Computed values

Hf3O4Si in Imm2, orthorhombic | GGA-PBEsol | volume: 12.1 Å3/atom
molybdenum mononitride in I4/mmm, tetragonal | r2SCAN+D3(BJ) | volume: 11.5 Å3/atom; vs experiment: MoN (P63mc): volume = 10.01 Å³/atom (diffraction)
GePdPtSi in Pmn21, orthorhombic, ε_[001] = +2%, uniaxial | GGA-PBE | volume: 16.0 Å3/atom
ScGa2AlO6 in R3 | MACE-MPA-0 (machine-learned potential) | volume: 10.1 Å3/atom
HgZn5S6 in P3m1 | revPBE | volume: 21.8 Å3/atom
ordered Ta0.25Nb0.75Co2 in R3m, rhombohedral, (0001)-plane biaxial strain: -2% | PET-OMat-S (machine-learned potential) | volume: 12.3 Å3/atom
In2Ga3P2As3 in Imm2 | DFT-LDA | volume: 23.2 Å3/atom
AgCl2Li in R3m, rhombohedral | GGA-PBEsol | volume: 22.7 Å3/atom